First-principles data

We ran HSEsol on SnGe5 [Imm2] (remark: doubtful) and found that its calculated energy gap is 0.36 eV.
When Fe9Ge [C2/m] (at a pressure of 20 GPa) is calculated with r2SCAN, the calculated energy gap is 0.00 eV.
We ran M06-HF on AlSiCN [P3m1] and found that its calculated energy gap is 9.16 eV.
When ordered Sn0.5Ge0.5O2 [Cmmm] is calculated with rSCAN, the calculated energy gap is 1.73 eV.
When Na2InSbI6 [R3] is calculated with HSE06, the calculated energy gap is 1.73 eV.
When B-V2O5 [C2/c] (+3% shear deformation between [001] and [010]) is calculated with HSE06, the calculated energy gap is 2.65 eV. When unstrained V2O5 (orthorhombic layered (Pmmn)) is measured, the optical gap is 2.24 eV (optical transmission).
We ran QSGW on MgHg4Se5 [I-4] and found that its calculated energy gap is 0.81 eV.
We ran evGW0@r2SCAN on VSbO5 [P4/nmm] and found that its calculated energy gap is 4.24 eV.
When Cs2PdH4 [P4_2/mnm] (under uniaxial strain of +2.4% in the [001] direction) is calculated with HSE06, the calculated energy gap is 4.15 eV.
We ran HSE06 on Ir2Rh2Cu [Cm] (at a pressure of 20 GPa) and found that its calculated energy gap is 0.00 eV.
When AlPdAu6 [I4/mmm] (same cell size and shape as MgPdAu6) is calculated with HSE06, the calculated energy gap is 0.00 eV.
When GaAl2P2As [I-4m2] is calculated with rSCAN, the calculated energy gap is 1.86 eV.
When ordered Hg0.25Zn0.75Se [P3m1] (same cell size and shape as HgZn3S4) is calculated with DD-RSH-CAM, the calculated energy gap is 2.07 eV.
We ran HSE12s on TaV2SiC4 [P3m1] (at a pressure of 4.5 GPa) and found that its calculated energy gap is 0.00 eV.
When Co2AgAl [Fmmm] is calculated with WC, the calculated energy gap is 0.00 eV.
When Sc2AlN3 [I4/mmm] (+2% (001) biaxial strain) is calculated with AM05, the calculated energy gap is 0.18 eV.
We ran r2SCAN on VRuCu2 [P4/mmm] and found that its calculated energy gap is 0.00 eV.
We ran HSE06 on Mo2Si3C5 [R3m] (+2% (0001) biaxial strain) and found that its calculated energy gap is 0.00 eV.
We ran WC on NbVCu8 [Cmmm] and found that its calculated energy gap is 0.00 eV.
We ran MS2 on ordered Al2STe1.5Se0.5 [P1] and found that its calculated energy gap is 2.75 eV.
We ran HSE06 on Y4SeS3Te2 [C2] and found that its calculated energy gap is 2.49 eV.
We ran optB88-vdW on ZrTi3C4 [Pm-3m] and found that its calculated energy gap is 0.00 eV.
When Ag2CdSiSeTe3 [Cm] is calculated with TASK, the calculated energy gap is 1.26 eV.
When Ba2MgSbO6 [Fm-3m] is calculated with HSE06, the calculated energy gap is 0.00 eV.
When KCu3O2 [P-3m1] is calculated with PBE0-1/3, the calculated energy gap is 4.14 eV.
We ran HSE06 on PuCl3 [P6_3/m] (+1.5% (0001) biaxial strain) (remark: doubtful) and found that its calculated energy gap is 0.00 eV.
When B2 CoFe is calculated with mTASK, the calculated energy gap is 0.00 eV. Measurements on CoFe (phase not stated) find a band gap of 0 eV (metallic, no gap).
When WRe2S2Se4 [Cm] is calculated with HSE06+D3(BJ), the calculated energy gap is 0.54 eV.
We ran HISS on WPt3 [Pm-3m] (on the lattice of WNi3) and found that its calculated energy gap is 0.00 eV.
We ran HISS on Ir6Zn3ZrAl2 [Immm] (+1.5% equibiaxial strain in (100), other strain components zero) and found that its calculated energy gap is 0.00 eV.
We ran PBEsol+DMFT on PdInBi [P6_3mc] and found that its calculated energy gap is 0.00 eV.
When MoW2RuCN [Imm2] is calculated with HSE06, the calculated energy gap is 0.00 eV.